{"formula": "rutile-type CoF2", "xc": "r2SCAN+D3", "remark": "D3 may have made this false", "spin magnetic moment μ_S on the cobalt atom [Bohr magnetons]": 2.59, "lab value": "ordered moment 2.57 μB (rutile, powder, for Co, neutron diffraction)"}
{"formula": "Ba6Ge25", "sg": "P4132", "xc": "r2SCAN+rVV10", "volume per atom [Å³/atom]": 24.9}
{"formula": "K2O2", "sg": "Cmce", "xc": "r2SCAN", "theoretical electronic band gap [eV]": 2.97}
{"formula": "In4Se3", "sg": "Pnnm", "xc": "LAK", "cell length a [Å]": 12.858, "b-axis lattice constant [Å]": 16.637, "unit-cell parameter c [Å]": 4.164, "lab value": "a = 12.308 Å (single crystal, single-crystal X-ray diffraction, on the paper's own axes)"}
{"formula": "rock-salt EuTe", "xc": "r2SCAN", "aggregate shear modulus [GPa]": 25.3, "E_iso [GPa]": 61.2, "Poisson's ratio (polycrystalline average)": 0.210, "C11 [GPa]": 93.7, "C12 [GPa]": 5.9, "C13 [GPa]": 5.9, "lab value": "C11 93.6 GPa (single crystal, 77.6 K, ultrasonic velocities), C12 6.7 GPa (single crystal, 77.6 K, ultrasonic velocities)"}
{"formula": "Ni2SiO4", "sg": "Fd-3m", "xc": "LAK", "volume per atom [Å³/atom]": 9.5, "lab value": "volume 9.30 Å³/atom (296 K, diffraction)"}
{"formula": "alpha-BeO", "xc": "HSE06", "E_f [eV atom⁻¹]": -2.87, "lab value": "formation enthalpy -145.7 kcal/mol (bromellite)"}
{"formula": "orthorhombic FeSi2", "xc": "HSE06", "volume per atom [Å³/atom]": 12.1, "lab value": "volume 12.54 Å³/atom (diffraction)"}
{"formula": "Tl3CuNb2Se12", "sg": "P2_1/c, #14", "xc": "HSE06+D3", "remark": "D3 may have made this false", "theoretical electronic band gap [eV]": 1.69}
{"formula": "La2Ti2O7", "sg": "P2_1, #4", "case": "r2SCAN-optimized structure", "xc": "HSE06 with spin-orbit coupling", "theoretical electronic band gap [eV]": 4.48, "lab value": "optical gap 4.05 eV (from a Tauc plot, at an unstated temperature, by diffuse reflectance, on a powder)"}
{"formula": "body-centered cubic K", "xc": "r2SCAN+D3", "bulk modulus B_0 [GPa]": 4, "lab value": "bulk modulus 3.3 GPa (300 K)"}
{"formula": "perovskite KCoF3", "sg": "Pm-3m, #221", "xc": "r2SCAN+U", "remark": "in its own antiferromagnetic order", "net magnetic moment μ [μB per atom]": 0.00}
{"formula": "Cs2AgF4", "sg": "Cmce, #64", "xc": "HSE06+D3", "cell length a [Å]": 14.102, "b-axis lattice constant [Å]": 6.451, "unit-cell parameter c [Å]": 6.451}
{"formula": "Cr3Si-type V3Ge", "xc": "vdW-DF-cx", "E_f [eV atom⁻¹]": -0.38, "lab value": "formation enthalpy -141.2 kJ/mol, or -0.3659 eV/atom (cubic, 298 K)"}
{"formula": "BaZnOS", "sg": "Cmcm, #63", "xc": "HSEsol", "theoretical minimum direct energy gap [eV]": 3.70}
{"formula": "ThMn12-type TiBe12", "xc": "AM05", "volume per atom [Å³/atom]": 8.5}
{"formula": "CsYZnSe3", "sg": "Cmcm, #63", "xc": "r2SCAN", "volume per atom [Å³/atom]": 30.5, "lab value": "volume 29.82 Å³/atom (153 K, diffraction)"}
{"formula": "YCu", "sg": "Pm-3m, #221", "xc": "PBEsol", "cell length a [Å]": 3.425, "lab value": "a = 3.476 Å (CsCl type, 298 K)"}
{"formula": "M'-type YTaO4", "case": "r2SCAN-optimized structure", "xc": "LC-ωPBE", "theoretical minimum direct energy gap [eV]": 11.83, "lab value": "YTaO4 (C2/c): band gap 5.0 eV (transmittance)"}
{"formula": "YAu2", "sg": "I4/mmm, #139", "xc": "LAK", "volume per atom [Å³/atom]": 22.4}
{"formula": "MgFe2O4", "sg": "Imma, #74", "xc": "PBE0", "remark": "in the model cell's axes, which needn't be the real crystal's", "C11 [GPa]": 316, "C12 [GPa]": 105, "C13 [GPa]": 139, "C33 [GPa]": 275, "C44 [GPa]": 104, "C66 [GPa]": 64.8}
{"formula": "chalcopyrite AgGaS2", "sg": "I-42d", "xc": "SCAN", "C33 [GPa]": 80.1, "C44 [GPa]": 24.1, "C66 [GPa]": 34.3, "lab value": "C33 75.8 GPa (tetragonal, single crystal, 298 K), C44 24.9 GPa (average of published measurements), C66 30.8 GPa (chalcopyrite, Brillouin scattering)"}
{"formula": "CdI2-type VCl2", "sg": "P-3m1", "xc": "PBE+D3", "cell length a [Å]": 3.460, "unit-cell parameter c [Å]": 5.864, "lab value": "a = 3.601, c = 5.835 Å (CdI2 type)"}
{"formula": "rock-salt LaP", "sg": "Fm-3m", "xc": "revPBE+D3", "cell length a [Å]": 5.963, "lab value": "a = 6.01 Å (rock-salt)"}